DFT results

CuZnO2 (Ima2, #46); DFT (PBE); theoretical density: 5.561 g/cm3; mean nearest-neighbour distance: 1.961 angstrom; cell length a: 6.492 angstrom; unit cell dimension b: 6.508 angstrom; c: 9.099 angstrom
HfNb5C3Ge3 (P3m1, #156); DFT (PBEsol); theoretical density: 7.344 g/cm3; mean nearest-neighbour distance: 2.266 angstrom; cell length a: 3.193 angstrom; c: 22.98 angstrom; mean first-shell distance ⟨R⟩ for the Nb site: 2.205 angstrom
Hg3Cd (P63/mmc, #194); DFT (PBE) (remark: doubtful); theoretical density: 11.10 g/cm3; cell length a: 7.230 angstrom; mean bond length between the Cd site and its 12 nearest neighbours: 3.370 angstrom
LiMo3Te6 (P-3m1, #164); PBE+D3(BJ); theoretical density: 7.733 g/cm3; mean nearest-neighbour distance: 2.744 angstrom; cell length a: 3.489 angstrom; c: 21.59 angstrom; mean first-shell distance ⟨R⟩ for the Te site: 2.760 angstrom
L10 NiMn (P4/mmm); DFT (PBE); theoretical density: 7.584 g/cm3; mean nearest-neighbour distance: 2.529 angstrom; cell length a: 2.876 angstrom; c: 3.007 angstrom; mean bond length between the Mn site and its 12 nearest neighbours: 2.645 angstrom [experiment: a = 2.61, c = 3.49 Å (diffraction)]
MnPd (Pm-3m); DFT-LDA (remark: not the ground state); theoretical density: 9.649 g/cm3; mean nearest-neighbour distance: 2.622 angstrom; cell length a: 3.028 angstrom; mean bond length between the Pd site and its 8 nearest neighbours: 2.622 angstrom [experiment: a = 3.15 Å (diffraction)]
CoNi3Al4 (Im-3m, #229), under biaxial strain of -1% in the (001) plane; DFT (PBEsol); theoretical density: 6.149 g/cm3; mean nearest-neighbour distance: 2.469 angstrom; distance from nickel to the closest atom in its first coordination shell: 2.469 angstrom; maximum distance from Ni to its first-shell neighbors: 2.469 angstrom; strain along the (001) plane normal: 1.514 %
CdZn3S4 (P3m1, #156); DFT (PBE); theoretical density: 4.192 g/cm3; mean nearest-neighbour distance: 2.380 angstrom; cell length a: 3.924 angstrom; c: 12.97 angstrom; mean bond length between the S site and its 4 nearest neighbours: 2.416 angstrom
TaTi2Co6 (C222, #21); r2SCAN meta-GGA; theoretical density: 9.254 g/cm3; mean nearest-neighbour distance: 2.443 angstrom; cell length a: 4.405 angstrom; unit cell dimension b: 7.982 angstrom; c: 6.434 angstrom; mean first-shell distance ⟨R⟩ for the Co site: 2.673 angstrom
HfZr2VN4 (Pmm2, #25); DFT (PBEsol); theoretical density: 8.833 g/cm3; mean nearest-neighbour distance: 2.183 angstrom; cell length a: 3.142 angstrom; unit cell dimension b: 4.469 angstrom; c: 6.265 angstrom; mean bond length between the V site and its 6 nearest neighbours: 2.190 angstrom
GeSb (Fm-3m, #225), under biaxial strain of +3% in the (001) plane; DFT (PBE); theoretical density: 6.218 g/cm3; mean nearest-neighbour distance: 2.888 angstrom; distance from germanium to the closest atom in its first coordination shell: 2.888 angstrom; maximum distance from Ge to its first-shell neighbors: 2.998 angstrom; strain along the (001) plane normal: -0.770 %
wurtzite BeTe (P63mc); DFT (PBEsol); theoretical density: 5.135 g/cm3; mean nearest-neighbour distance: 2.427 angstrom; cell length a: 3.953 angstrom; c: 6.528 angstrom; mean bond length between the Te site and its 4 nearest neighbours: 2.430 angstrom [experiment: BeTe (zincblende, F-43m): density 5.09 g/cm³ (calculated (X-ray) density)]
RbGe2AsBr2 (P-6m2, #187); DFT (PBEsol); theoretical density: 4.734 g/cm3; mean nearest-neighbour distance: 2.954 angstrom; cell length a: 4.013 angstrom; c: 11.71 angstrom; mean bond length between the Ge site and its 7 nearest neighbours: 2.935 angstrom
Sn3PtSe8 (C2/m, #12); PBE+D3(BJ); theoretical density: 6.783 g/cm3; mean nearest-neighbour distance: 2.646 angstrom; cell length a: 23.82 angstrom; unit cell dimension b: 3.827 angstrom; c: 6.611 angstrom; lattice parameter β (conventional cell): 106.0 deg
NaCl-type NaI, under biaxial strain of +1.2% in the (001) plane; DFT (PBEsol); theoretical density: 3.740 g/cm3; mean nearest-neighbour distance: 3.181 angstrom; distance from iodine to the closest atom in its first coordination shell: 3.181 angstrom; maximum distance from I to its first-shell neighbors: 3.235 angstrom; strain along the (001) plane normal: -0.485 % [experiment: unstrained NaI (NaCl type, Fm-3m): density 3.667 g/cm³ (293 K, X-ray)]
TaNb4C5 (C2/m, #12); r2SCAN meta-GGA; theoretical density: 9.056 g/cm3; mean nearest-neighbour distance: 2.222 angstrom; cell length a: 10.51 angstrom; unit cell dimension b: 3.165 angstrom; c: 7.760 angstrom; lattice parameter β (conventional cell): 119.5 deg
NbSi3C4 (P3m1, #156); r2SCAN meta-GGA; theoretical density: 4.142 g/cm3; mean nearest-neighbour distance: 1.926 angstrom; cell length a: 3.139 angstrom; c: 21.16 angstrom; mean bond length between the Nb site and its 4 nearest neighbours: 2.067 angstrom
Pb2MgS2Se (P3m1, #156); DFT (PBEsol); theoretical density: 6.763 g/cm3; mean nearest-neighbour distance: 2.811 angstrom; cell length a: 4.046 angstrom; c: 10.07 angstrom; mean bond length between the Mg site and its 6 nearest neighbours: 2.729 angstrom
HFeS2 (Pnnm, #58); DFT-LDA; theoretical density: 4.508 g/cm3; mean nearest-neighbour distance: 1.735 angstrom; cell length a: 4.843 angstrom; unit cell dimension b: 5.433 angstrom; c: 3.388 angstrom; mean first-shell distance ⟨R⟩ for the S site: 1.574 angstrom
ZnB4Pb (Pmmm, #47); DFT (PBEsol); theoretical density: 7.695 g/cm3; mean nearest-neighbour distance: 2.068 angstrom; cell length a: 3.136 angstrom; unit cell dimension b: 4.024 angstrom; c: 5.399 angstrom; mean bond length between the Pb site and its 12 nearest neighbours: 2.730 angstrom
YIn2GaAs4 (Pmm2, #25); DFT (PBE); theoretical density: 6.149 g/cm3; mean nearest-neighbour distance: 2.803 angstrom; cell length a: 4.051 angstrom; unit cell dimension b: 5.696 angstrom; c: 8.051 angstrom; mean bond length between the As site and its 6 nearest neighbours: 2.862 angstrom
CuMgS2 (P-6m2, #187); DFT (PBE); theoretical density: 3.079 g/cm3; mean nearest-neighbour distance: 2.342 angstrom; cell length a: 3.973 angstrom; c: 17.98 angstrom; mean first-shell distance ⟨R⟩ for the Mg site: 2.405 angstrom
LiAlH4 (P-43m, #215), under biaxial strain of +1.5% in the (110) plane; DFT (PBEsol); theoretical density: 0.967 g/cm3; mean nearest-neighbour distance: 1.669 angstrom; distance from lithium to the closest atom in its first coordination shell: 1.855 angstrom; maximum distance from Li to its first-shell neighbors: 1.858 angstrom; strain along the (110) plane normal: -1.535 % [experiment: unstrained LiAlH4 (P21/c): density 0.917 g/cm³ (298 K)]
Cs2Zn3N2Se (P6/mmm); DFT (PBE); theoretical density: 3.826 g/cm3; mean nearest-neighbour distance: 2.489 angstrom; cell length a: 6.325 angstrom; c: 7.128 angstrom; mean bond length between the Se site and its 6 nearest neighbours: 3.652 angstrom
In2BAl2As5 (R3m, #160); DFT (PBEsol); theoretical density: 4.821 g/cm3; mean nearest-neighbour distance: 2.381 angstrom; cell length a: 4.007 angstrom; c: 49.72 angstrom; mean bond length between the B site and its 4 nearest neighbours: 2.304 angstrom
CsSn4As3 (P4/mmm, #123); DFT (PBE); theoretical density: 5.053 g/cm3; mean nearest-neighbour distance: 3.065 angstrom; cell length a: 4.982 angstrom; mean bond length between the Sn site and its 4 nearest neighbours: 2.971 angstrom
InAlSb2 (P3m1, #156); DFT (PBEsol); theoretical density: 5.069 g/cm3; mean nearest-neighbour distance: 2.702 angstrom; cell length a: 4.455 angstrom; c: 7.343 angstrom; mean bond length between the Al site and its 4 nearest neighbours: 2.693 angstrom
BaFeSTe (Pmm2); DFT (PBEsol); theoretical density: 5.725 g/cm3; mean nearest-neighbour distance: 2.630 angstrom; cell length a: 4.579 angstrom; unit cell dimension b: 4.770 angstrom; c: 9.371 angstrom; mean bond length between the Fe site and its 5 nearest neighbours: 2.501 angstrom
AuInSi (I4mm); rev-vdW-DF2; theoretical density: 9.428 g/cm3; mean nearest-neighbour distance: 2.827 angstrom; cell length a: 3.186 angstrom; mean bond length between the Au site and its 4 nearest neighbours: 2.673 angstrom
Ru; DFT (PBEsol); theoretical density: 12.60 g/cm3; mean nearest-neighbour distance: 2.633 angstrom; cell length a: 2.689 angstrom; c: 4.252 angstrom; mean bond length between the Ru site and its 12 nearest neighbours: 2.661 angstrom [experiment: density 12.36 g/cm³ (hcp, 293 K, X-ray diffraction), a = 2.705, c = 4.281 Å (hcp (A3), 293 K)]
PtGe4 (Ccce, #68); DFT (PBEsol); theoretical density: 9.193 g/cm3; mean nearest-neighbour distance: 2.577 angstrom; cell length a: 5.882 angstrom; unit cell dimension b: 10.16 angstrom; c: 5.868 angstrom; mean bond length between the Ge site and its 4 nearest neighbours: 2.608 angstrom
TaNbP2 (Cc, #9); DFT (PBEsol); theoretical density: 8.989 g/cm3; mean nearest-neighbour distance: 2.514 angstrom; cell length a: 9.365 angstrom; unit cell dimension b: 9.365 angstrom; c: 6.122 angstrom; lattice parameter β (conventional cell): 112.5 deg